First-principles data

[HISS] Ge6H14O5 [C2], at 3 GPa (remark: doubtful): directionally averaged hole effective mass (harmonic mean) = 1.394 m_0
[DFT (PBEsol)] Al3 As3 In1 Sb1 [P3m1], (0001) plane strained biaxially by -1%: directionally averaged hole effective mass (harmonic mean) = 0.200 m_0, strain energy = 2.216 meV per atom, average in-plane stress (tensile positive) = -1.385 GPa
[mBJ] Pb2SnTi3O9 [P4/mmm]: directionally averaged hole effective mass (harmonic mean) = 0.592 m_0
[BEEF-vdW] Ag1 La5 Se8 [I-4]: directionally averaged hole effective mass (harmonic mean) = 1.275 m_0
[mBEEF] KScS2 [C2], on the lattice of KAlS2: directionally averaged hole effective mass (harmonic mean) = 2.090 m_0
[DFT (PBEsol)] Ba1 Ca1 Pb1 Se4 Sr1 [P1] (remark: doubtful: it relaxed to a cell whose proportions differ from the given one's by over 8%): directionally averaged hole effective mass (harmonic mean) = 0.564 m_0, energy relative to the P2/m ordering = -6.895 meV per atom
[DFT (PBEsol)] Al7 P4 Sb3 [R3], (11-20) plane strained biaxially by -1%: directionally averaged hole effective mass (harmonic mean) = 0.321 m_0, strain energy = 2.115 meV per atom, average in-plane stress (tensile positive) = -1.396 GPa
[v2-sregTM] C1 Se2 [P4_2/mnm] (remark: doubtful): directionally averaged hole effective mass (harmonic mean) = 0.961 m_0
[r2SCAN+D3(BJ)] C2 Cl4 [P2_1/c], at p = 2 GPa: directionally averaged hole effective mass (harmonic mean) = 2.125 m_0
[SCAN+rVV10] S3 Zr1 [P2_1/m], sheared by +6.75% between the [001] and [010] axes (remark: doubtful): directionally averaged hole effective mass (harmonic mean) = 1.036 m_0; vs measured: unstrained S3 Zr1 (P21/m): hole mass = 0.49 m_e (along a, nano-ARPES)
[mBJ] Al2 Cu1 I1 S3 [Cm] (remark: doubtful): directionally averaged hole effective mass (harmonic mean) = 2.514 m_0
[r2SCAN+D4] C4H9NSe3 [P2_12_12_1]: directionally averaged hole effective mass (harmonic mean) = 1.317 m_0
[DFT (PBEsol)] beta′-MoO3 (remark: doubtful): directionally averaged hole effective mass (harmonic mean) = 2.560 m_0
[rVV10] C7H5NO5 [P-1]: directionally averaged hole effective mass (harmonic mean) = 2.857 m_0
[DFT-LDA] O11 Sc2 Si4 [P-1] (remark: doubtful): directionally averaged hole effective mass (harmonic mean) = 5.491 m_0
[rVV10] C7H4BrNO [P21] (remark: doubtful): directionally averaged hole effective mass (harmonic mean) = 6.915 m_0